| compound | space group | case | observed | method | remark | result |
|---|---|---|---|---|---|---|
| Ba2Pd4SnSb3 | P-4m2 | - | - | N12 | - | density of states within about 0.4 eV of the Fermi level 0.542 states/eV per atom |
| Ta5Ru3 | P4/mmm, No. 123 | - | - | hybrid DFT (HSE06) | doubtful: it includes the strain energy of another functional's geometry | energy of formation -0.41 eV per atom |
| Zr2V3Ir | R-3m, No. 166 | Ta at the vanadium position, on 1 of 12 sublattice sites | - | hybrid DFT (HSE06) | - | substitution energy 0.21 eV |
| Ti2GaN MAX phase | - | - | - | DFT (r2SCAN) | - | volume 12.9 Å³ per atom |
| (100)-oriented AgBiSF2 surface | Cmcm, No. 63 | 3.8 Å slab | - | HISS+SOC | doubtful: it includes the strain energy of another functional's geometry | surface energy 0.10 J/m² |
| TiMnAl2 | P4/mmm | Cu substituting for Mn, 1 in 8 | - | DFT (PBEsol) | - | density of states within about 0.4 eV of the Fermi level 0.750 states/eV per atom; spin polarisation near the Fermi level -20.94 %; net spin moment of the cell 16.62 μB; largest spin moment on one atom 2.352 μB |
| V3W | Fm-3m, No. 225 | - | - | WC | - | density of states within about 0.2 eV of the Fermi level 1.403 states/eV per atom; mean Fermi velocity 4.266 10⁵ m/s |
| Ba3SrAu4 | Im-3m, No. 229 | neutral Sr self-interstitial, simulation box of 32 atoms | - | DFT (r2SCAN) | - | density of states within about 0.4 eV of the Fermi level 0.690 states/eV per atom |
| HfFePtAl | F-43m, No. 216 | Ga at the Al position, on 1 of 8 sublattice sites | - | vdW-DF2 | - | density of states within about 0.4 eV of the Fermi level 0.463 states/eV per atom; spin polarisation near the Fermi level 57.21 %; net spin moment of the cell 7.944 μB; largest spin moment on one atom 1.088 μB |
| Si | P21/m | neutral Si vacancy (site 3 of 9), 36-atom cell | undoped Si (diamond cubic, Fd-3m): band gap = 1.12 eV (300 K, absorptance spectroscopy with Tauc analysis) | HISS | doubtful: the cell, or its vacuum, may be too small for this result | calculated widest gap near the Fermi level 1.421 eV; calculated gap between filled and empty levels 1.421 eV |
| Sr4PSbI2 | P2/m, No. 10 | - | - | r2SCANh | - | calculated widest gap near the Fermi level 1.871 eV; calculated gap between filled and empty levels 1.871 eV |
| BeZnTe2 | Pmn21, No. 31 | - | - | vdW-DF2 | - | bulk modulus 42 GPa |
| Ni8In3AuZn4 | Immm, No. 71 | - | - | DFT (r2SCAN) | - | calculated band gap 0.00 eV |
| BiSF | Pnma, No. 62 | neutral F self-interstitial, simulation box of 24 atoms | - | vdW-DF2 | - | net spin moment of the cell 1 μB; largest spin moment on one atom 0.536 μB |
| Y5Zr3N8 | R-3m, No. 166 | Bi at the Zr position, on 1 of 6 sublattice sites | - | OFR2 | doubtful: it includes the strain energy of another functional's geometry | substitution energy 6.06 eV |
| (111)-oriented La6NiSn2 surface | Fm-3m, No. 225 | 11.7 Å slab | - | r2SCAN+rVV10 | - | surface energy 0.83 J/m² |
| Au3Ag4In2 | C2/m | - | - | r2SCAN+SOC | - | calculated band gap 0.00 eV |
| (101)-oriented Zr4NiBi2 surface | I4/mcm, No. 140 | 6.9 Å slab | - | DFT (PBEsol) | - | density of states within about 0.2 eV of the Fermi level 1.149 states/eV per atom |
| MgBeGe2P4 | C2 | - | - | DFT-LDA | - | calculated band gap 1.01 eV |
| (100)-oriented YPd3Au4 surface | Immm, No. 71 | 9.9 Å slab | - | vdW-DF-cx | - | work function 4.43 eV |
| Ag2IrF6 | P-31m, No. 162 | Hg at the Ag position, on 1 of 6 sublattice sites | - | DFT (PBEsol) | doubtful: it relaxed to a cell whose proportions differ from the given one's by over 8% | substitution energy -0.08 eV |
| La4AlSn3 | Pmm2, No. 25 | neutral La vacancy (next to 1 Al and 6 Sn), relative to the pure elements, supercell of 32 atoms | - | DFT (PBEsol) | - | defect formation energy 2.82 eV |
| Ca2Ru2O7 | Imma | Ir substituting for Ru (site 1 of 2), 1 in 8 | - | DFT (r2SCAN) | doubtful: the cell isn't fully relaxed | density of states within about 0.4 eV of the Fermi level 0.227 states/eV per atom; spin polarisation near the Fermi level -14.79 %; net spin moment of the cell 2.107 μB; largest spin moment on one atom 1.680 μB |
| SnZnTe2 | P63mc | sheet, 2 layers | - | DFT (r2SCAN) | doubtful | electron affinity 5.56 eV |